tetragonal calcium titanium trioxide perovskite (100) surface; r²SCAN; surface energy σ: 1.16 J m⁻²
ZnBeO2 in Pmc21; AFQMC on cohesion (against r2SCAN); auxiliary-field quantum Monte Carlo correction to the cohesive energy: -0.06 eV per atom
Cu2Mn3O8 in C2/m; r²SCAN; average volume per atom: 10.0 Å³/atom; vs observed: volume = 10.04 Å³/atom (diffraction)
Rb2NaCrF6 in Fm-3m; G₀W₀@HSE06; smallest same-spin direct gap from G0W0 on top of HSE06: 8.58 eV; exchange splitting of the conduction band minimum from G0W0 on top of HSE06: 0.73 eV; HSE06+G0W0 band gap: 8.57 eV; splitting between majority- and minority-spin valence band edges in HSE06-based G0W0: 2.77 eV
Ta4AlC3 MAX phase; GGA-PBEsol; heat of formation: -0.65 eV per atom
BaSi(PO4)2 (201) surface in C2/m; r²SCAN; surface energy σ: 0.82 J m⁻²
Ta3Mo2Os in Cmmm; r²SCAN; average volume per atom: 16.4 Å³/atom
ThFeCo4 (21-32) surface in P-6m2; r²SCAN; surface energy σ: 1.99 J m⁻²
β-BaCu2S2; r²SCAN; heat of formation: -1.11 eV per atom
Zr21S8 in I4/m; r²SCAN; bulk modulus B_0: 126 GPa
YZnAsO (101) surface in P4/nmm; r2SCAN+rVV10; surface energy σ: 1.14 J m⁻²
dipotassium triselenide (K2Se3) in Cmc2_1; HSE06; theoretical direct gap E_g^dir: 1.63 eV
monolithium phosphate (LiH2PO4) in Pna2_1; r²SCAN; bulk modulus B_0: 34 GPa
orthorhombic chromium(III) vanadate; PBEsol+DMFT at 600 K; magnetic-ion contribution to the states at the poorer edge of the DMFT gap (0 if there is no gap or a wide band sets it): 26 %
Mg2ZnTe3 in Cc; r2SCAN+rVV10; ρ_calc: 4.35 g/cm3; E_compound − E_competing phases: 14 meV per atom; cohesive energy: 2.99 eV per atom
Co3N in P6322, (20-21) surface; r²SCAN; surface energy σ: 1.83 J m⁻²
Cu7V6O19 in P-1; r2SCAN+U+rVV10; ρ_calc: 5.17 g/cm3; E_compound − E_competing phases: 1 meV per atom
In2SnTe in I-42d; HSE06; theoretical band gap: 0.34 eV
CuZn2AlS4 in I-42m; r²SCAN; bulk modulus B_0: 83 GPa
Nb4O5 in P42/nmc; GGA-PBEsol; average volume per atom: 11.7 Å³/atom; vs observed: volume = 11.83 Å³/atom (diffraction)
CaSb4Te7 in P-3m1; r2SCAN+rVV10; theoretical band gap: 0.45 eV
Cd2GeSiAs4 in I-4; HSE06; theoretical direct gap E_g^dir: 0.93 eV
Ca2NiTeO6 in P2_1/c; r2SCAN+U; heat of formation: -2.24 eV per atom
Mn2ZnN in Cmcm, (010) surface; r²SCAN; surface energy σ: 1.31 J m⁻²